DFT results

Calculations on zinc-blende gallium phosphide in F-43m with revTPSS yield an effective mass of electrons of 0.30 m0. Experimentally, GaP (F-43m) has an electron mass of 0.25 m_e (n-type, cyclotron mass, B along [100], pulsed-field cyclotron resonance).
Calculations on tetragonal RuCoNiAl3 in P4mm with GGA-PBEsol yield a minimum optical phonon frequency ω_min at the Γ point (imaginary modes negative) of 139.8 1/cm, a phonon-limited basal-plane resistivity at room temperature of 9.609 micro-ohm cm, an e-ph resistivity at room temperature (I ∥ c) of 10.93 micro-ohm cm, an electron-phonon coupling constant λ of 0.146 and an electron mean free path (EMFP) at room temperature of 21.21 nm.
With GGA-PBEsol, we obtain for CaF2-type platinum dialuminide ((110) in-plane biaxial strain of +2.4%, no out-of-plane cell relaxation) a mean NN distance of 2.586 Å, a shortest Pt–X distance (X in the first shell) of 2.586 Å and a first-shell Pt bond distance (max.) of 2.603 Å.
With GGA-PBE, we obtain for tetragonal platinum(II) sulfide in P4_2/mmc ((001)-plane biaxial strain: -3%) an elastic strain energy of 16.91 meV per atom and a mean in-plane stress (negative in compression) of -4.684 GPa.
Calculations on wurtzite CdTe in P63mc with PET-OMAD-S (machine-learned potential) yield a VRH shear modulus G of 13.05 GPa, a VRH Young's modulus of 35.34 GPa, an elastic stiffness coefficient c11 of 57.94 GPa, an elastic stiffness coefficient c12 of 33.95 GPa, an elastic stiffness coefficient c13 of 27.88 GPa and an elastic stiffness coefficient c33 of 68.58 GPa. In the lab, CdTe (F-43m) shows a shear modulus of 13.9 GPa (polycrystal). In the lab, CdTe (zincblende, F-43m) shows a Young's modulus of 37 GPa.
With r2SCAN meta-GGA, we obtain for WRe in Pm-3m an electron-phonon coupling constant λ of 1.277 and an electron mean free path (EMFP) at room temperature of 2.911 nm.
Calculations on trigonal Cd2ZnS3 in P3m1 with PBE+D3 yield a calculated E_gap of 1.20 eV.
Calculations on AlB2-type YB2 in P6/mmm with r2SCAN meta-GGA yield a ρ0λ within the basal plane of 11.11 10⁻¹⁶ Ω m² and a product of resistivity and electron mean free path along the c direction of 14.93 10⁻¹⁶ Ω m².
With GGA-PBE, we obtain for cubic zinc telluride in F-43m ((110)-plane biaxial strain: -0.5%) a calculated lowest direct bandgap of 1.337 eV. In experiments on unstrained ZnTe (F-43m), the band gap is 2.26 eV (bulk).
With PET-OMat-S (machine-learned potential), we obtain for cubic Al4AsP3 in P-43m (remark: doubtful) a mean κ_lat (T = 300 K) of 47.76 W/mK and a κl,avg (300 K, no isotope scattering) of 47.76 W/mK.
With GGA-PBEsol, we obtain for tetragonal NbSiAs in P4/nmm (at 2 gigapascals) a unit cell dimension a of 3.461 Å, a cell parameter along the c axis of 7.847 Å, a D_calc of 6.923 g cm⁻³, a mean NN distance of 2.585 Å, a shortest Nb–X distance (X in the first shell) of 2.643 Å and a first-shell Nb bond distance (max.) of 2.797 Å. Experiment gives NbSiAs (P4/nmm) at ambient pressure a = 3.491, c = 7.899 Å (diffraction).
Calculations on α-germanium telluride (at 2 gigapascals) with r2SCAN meta-GGA yield a unit cell dimension a of 4.147 Å, a cell parameter along the c axis of 10.62 Å, a D_calc of 6.303 g cm⁻³, a mean NN distance of 2.804 Å, a shortest Ge–X distance (X in the first shell) of 2.804 Å and a first-shell Ge bond distance (max.) of 3.173 Å. Experiment gives GeTe (R3m) at ambient pressure a density of 6.19 g/cm³ (298 K). Experiment gives GeTe (rhombohedral, R3m) at ambient pressure a = 4.17, c = 10.66 Å.
With rigid-ion Morse (force field), we obtain for rutile tin dioxide (Pnnm starting model) a volume per atom of 12.0 Å³ per atom. When SnO2 (P42/mnm) is measured, the volume is 11.92 Å³/atom (diffraction).
With r2SCAN meta-GGA, we obtain for anatase TiO2 in I41/amd (at 7.5 GPa) a hole eff. mass (directional harmonic avg.) of 1.411 m0. When TiO2 (anatase, I41/amd) at ambient pressure is measured, the hole mass is 0.8 m_e (298 K).
Calculations on face-centered cubic gold with DFT-LDA yield an elastic stiffness coefficient c11 of 208.7 GPa, an elastic stiffness coefficient c12 of 182.6 GPa, an elastic stiffness coefficient c44 of 53.17 GPa, a polycrystalline Poisson's ratio ν (Hill average) of 0.424, a longitudinal sound speed in the polycrystalline material of 3.455 km/s and a polycrystalline transverse sound velocity of 1.252 km/s. When it is measured, the C11 is 192.9 GPa (single crystal), the C12 is 157 GPa (single crystal, 298 K, adiabatic), the C44 is 42 GPa (fcc), the Poisson's ratio is 0.44 (fcc), the longitudinal speed of sound is 3240 m/s (293 K, hard-drawn) and the transverse speed of sound is 1.2 km/s (polycrystal, 295 K).
With r2SCAN meta-GGA, we obtain for tetragonal PtCu in I4_1/amd a volume per atom of 13.6 Å³ per atom.